Computed values

PBE run on Cs2TiF6 (P-3m1), on the lattice of Cs2HfF6 finished: calculated bandgap = 5.08 eV
PBE0@PBE run on Pb2AlTaO6 (P4/mmm) finished: calculated smallest direct gap = 3.526 eV
SCAN run on trigonal lanthanum yttrium oxide (LaYO3) (P3m1, #156), -0.75% uniaxial strain along [0001] finished: m_e* = 1.00 m0
PBE run on tetragonal Al3Cu (P4/mmm, #123) finished: bulk resistivity × MFP, basal plane = 6.686 10⁻¹⁶ Ω m², ρ_0 × λ (∥ c) = 9.211 10⁻¹⁶ Ω m²
PET-OMat-S (machine-learned potential) run on rock-salt germanium selenide finished: atomic volume = 22.8 Å^3/atom; vs observed: GeSe (Pnma): volume = 22.57 Å³/atom (diffraction)
PBEsol run on rhombohedral TiVCN (R3m, #160), +1.2% uniaxial strain along [0001] finished: atomic volume = 9.1 Å^3/atom
GLLB-SC run on GeSi3O8 (P-4), +3% uniaxial strain along [100] finished: m_e* = 0.69 m0
SevenNet-l3i5 (machine-learned potential) run on MgCdSSe (P3m1), -1.6% biaxial strain in the (10-10) plane finished: strain energy = 2.945 meV/atom, average in-plane normal stress (+ tensile, − compressive) = -1.111 GPa